Calculated properties

When Sc3ZrSb2 in P-4m2 is calculated with N12-SX, the density of states N(E) averaged over approximately EF ± 0.4 eV is 0.570 states/eV per atom.

We ran r2SCAN on the (010) surface of Ti2Ni2GeSi in Pmc21 (14.0 Å film) and found that its surface energy σ is 2.47 J/m2.

When Pt in I4/mmm is calculated with PBEsol, the density of states N(E) averaged over approximately EF ± 0.4 eV is 1.056 states/eV per atom.

When Y4Co3NiSn2 in Cm is calculated with PET-OMat-S (machine-learned potential), the transverse sound velocity vt of the polycrystalline aggregate is 2.289 km/s and the ΘD (elastic) is 279.2 K.

When neutral interstitial B in intermetallic NiAgCu6 in Pm (pure-element reservoirs, 32-atom supercell) is calculated with PBEsol, the formation enthalpy is 0.85 eV.

When a neutral Pd-on-Al antisite in YPd2Al3 in P6/mmm (54-atom cell, from the pure elements) is calculated with PBEsol (remark: doubtful), the formation enthalpy is 0.06 eV.

We ran HLE16 on As substituting for Si in Ni2SiO4 in Fd-3m (1 in 8) and found that its computed maximum gap around the Fermi energy is 0.320 eV and its computed gap between the highest occupied and lowest unoccupied levels is 0.250 eV.

We ran r2SCAN on an intermetallic V4Co5(110) slab in I4/mmm (10.7 Å thick) and found that its surface energy σ is 3.13 J/m2.

We ran HSE06 on a (100) slab of barium magnesium oxide (BaMg2O3) in Immm (5.3 Å thick) and found that its computed smallest valence-to-conduction band gap at the same k-point is 3.174 eV.

We ran PET-OMat-S (machine-learned potential) on iron cobalt nickel silicide (Fe2Co5Ni2Si) in P4/mmm and found that its volume is 11.0 A^3/atom.

We ran DD-r2SCANH on Te incorporated on the I sublattice in Zn2NI in Pnma (sublattice concentration 1/8) and found that its computed maximum gap around the Fermi energy is 1.773 eV, its computed gap between the highest occupied and lowest unoccupied levels is 1.773 eV, its net μ_spin per cell is 1 μB and its highest spin moment of any atom is 0.453 μB.

When a thin film exposing the (100) face of intermetallic Pd7In (thickness ~8 Å, Mg replacing the outermost In atoms) is calculated with HSE06, the work function Φ is 4.86 eV.

When S incorporated on the Cl sublattice in a sheet of MnSn2O2Cl2 (sublattice concentration 1/10) is calculated with r2SCAN (remark: not the ground state), the computed maximum gap around the Fermi energy is 1.614 eV and the computed gap between the highest occupied and lowest unoccupied levels is 0.000 eV.

We ran PET-MAD-S 1.6 (machine-learned potential) on Hf3S2SeTe3 in R3 (remark: doubtful: it includes the strain energy of another functional's geometry) and found that its formation energy from the elements is -1.35 eV/atom.

When Cr incorporated on the vanadium sublattice in vanadium nickel selenide (VNi3Se4) in P-43m (sublattice concentration 1/4) is calculated with r2SCAN (remark: doubtful: the cells may be in different spin or electronic states, so their differences needn't come from the stated change), the density of states N(E) averaged over approximately EF ± 0.4 eV is 0.596 states/eV per atom.

We ran BEEF-vdW on neutral interstitial O in intermetallic Ag15InSn4 in P4/mmm (40-atom supercell) and found that its density of states N(E) averaged over approximately EF ± 0.4 eV is 0.319 states/eV per atom.

We ran HSE06 on N incorporated on the C sublattice (next to 3 Si) in SnSi6C7 in R3 (N doping level: 4.76%) and found that its computed maximum gap around the Fermi energy is 2.273 eV and its computed gap between the highest occupied and lowest unoccupied levels is 0.000 eV.

When an intermetallic Nb2Ru3Al(110) slab in P4/mmm (8.7 Å thick) is calculated with vdW-DF (remark: doubtful: it includes the strain energy of another functional's geometry), the surface energy σ is 1.88 J/m2.

We ran WC on the neutral Cs vacancy in cesium thallium indium iodide (CsTlIn2I4) in P2/m (pure-element reservoirs, 32-atom supercell) (remark: doubtful: it includes the strain energy of another functional's geometry) and found that its formation enthalpy is 3.28 eV.

When an intermetallic YZr2Ga(001) slab in Cmcm (8.3 Å thick) is calculated with HISS, the density of states N(E) averaged over approximately EF ± 0.2 eV is 0.650 states/eV per atom.

When hafnium tantalum carbide (HfTa5C6) in P-3m1 is calculated with HSE03, the density of states N(E) averaged over approximately EF ± 0.4 eV is 0.263 states/eV per atom.

We ran PBEsol on an intermetallic Mg3La4Sc(110) slab in P4/mmm (8.2 Å thick) and found that its computed bandgap is 0.00 eV.

We ran r2SCAN+SOC on Ga incorporated on the Ge sublattice (site 2 of 3) in zirconium nickel germanide (ZrNi6Ge6) in P-31m (sublattice concentration 1/18) and found that its density of states N(E) averaged over approximately EF ± 0.4 eV is 0.610 states/eV per atom.

We ran MACE-MPA-0 (machine-learned potential) on B1 lead sulfide and found that its volume is 27.3 A^3/atom. Measurements on it find a volume of 26.15 Å³/atom (diffraction).